{"formula": "Ge3Pu", "sg": "Pm-3m, no. 221", "case": "(111) facet, film thickness 4.8 Å", "xc": "PBEsol+SOC", "remark": "not the ground state", "work function φ [eV]": 3.5}
{"formula": "FeNaP", "sg": "P4/nmm, no. 129", "case": "(101) facet, film thickness 9.8 Å", "xc": "PBEsol+DMFT", "max. long-lived d moment (PM state) [Bohr magnetons]": 1.675, "instantaneous d-shell moment (maximum over sites) [Bohr magnetons]": 2.179}
{"formula": "NbRuV4", "sg": "Amm2, no. 38", "xc": "DFT (r2SCAN)", "mean V–neighbor distance (8 nearest neighbors) [Å]": 2.627}
{"formula": "Ca2Au2Zn", "sg": "P4/mbm", "xc": "DFT (r2SCAN)", "formation energy from the elements [eV per atom]": -0.6}
{"formula": "SrCu2GeS4", "sg": "P3221", "case": "neutral S-on-Cu antisite, 24-atom cell, from the pure elements", "xc": "r2SCAN+SOC", "energy of formation [eV]": 1.7}
{"formula": "LaNiPdSb2", "sg": "P4/nmm, no. 129", "xc": "PET-OMat-S (machine-learned potential)", "bulk modulus [GPa]": 94}
{"formula": "Y6CoNiTe2", "sg": "Pm", "xc": "HSE12s", "calculated band gap [eV]": 0.0}
{"formula": "PdAu4Ag4", "sg": "I4/mmm", "case": "(110) surface, 12.2 Å film", "xc": "DFT (r2SCAN)", "work function φ [eV]": 4.6}
{"formula": "MoO4Zr", "sg": "Cmmm, no. 65", "xc": "PBEsol+DMFT", "max. long-lived d moment (PM state) [Bohr magnetons]": 1.774, "instantaneous d-shell moment (maximum over sites) [Bohr magnetons]": 2.159}
{"formula": "Ag3AsS4", "sg": "I-42m", "case": "Se substituting for S, 1 in 32", "xc": "hybrid DFT (HSE06)", "ΔE_sub [eV]": 0.1}
{"formula": "NiSnZr4", "sg": "P4/mcc, no. 124", "case": "point defect Cd_Sn, 1 out of 4", "xc": "hybrid DFT (HSE06)", "average DOS within approximately ±0.4 eV of the Fermi level [states/eV per atom]": 0.852}
{"formula": "FrYO2", "sg": "P63/mmc", "case": "(11-20) surface, 8.9 Å film", "xc": "DFT (PBEsol)", "surface energy per unit area [J m⁻²]": 0.6}
{"formula": "SnTiZr", "sg": "P-62m, no. 189", "case": "(10-10) facet, film thickness 19.3 Å", "xc": "DFT (PBEsol)", "average DOS within approximately ±0.2 eV of the Fermi level [states/eV per atom]": 0.931}
{"formula": "AlBa2Pt2", "sg": "R-3m, no. 166", "case": "(11-20) facet, film thickness 8.7 Å", "xc": "hybrid DFT (HSE06)", "average DOS within approximately ±0.2 eV of the Fermi level [states/eV per atom]": 0.605}
{"formula": "CaSnO3", "sg": "P21/c", "xc": "hybrid DFT (HSE06)", "calculated largest spacing between adjacent energy levels near the Fermi level [eV]": 4.187, "calculated E_LUMO − E_HOMO [eV]": 4.187, "measured": "CaSnO3 (Pnma): optical gap = 4.44 eV (at an unstated temperature)"}
{"formula": "Co2Ge2V", "sg": "I4/mmm, no. 139", "xc": "DFT (r2SCAN)", "cell volume per atom [Å^3/atom]": 14}